Simulation summary

YVO3 in Pnma, bands: r2scan, kelvin: 600
functional: r2SCAN+DMFT on the frontier bands at 600 K, paramagnetic
band gap in the paramagnetic state (frontier-band DMFT): 1.7 eV
single-axis long-lived local moment of the paramagnetic phase with the frontier bands treated in DMFT: 2 μB
lab value: YVO3 (orthorhombic perovskite, G-type spin and C-type orbital order, Pnma): band gap 1.5 eV (single crystal, 10 K, reflectivity with Kramers-Kronig analysis)

orthorhombic perovskite CaCrO3, u: 2.7, j: 0.47, bands: r2scan, kelvin: 600
functional: r2SCAN+DMFT on the frontier bands at 600 K with U = 2.7 eV and J = 0.47 eV, paramagnetic
band gap in the paramagnetic state (frontier-band DMFT): 0.0 eV
single-axis long-lived local moment of the paramagnetic phase with the frontier bands treated in DMFT: 1.8 μB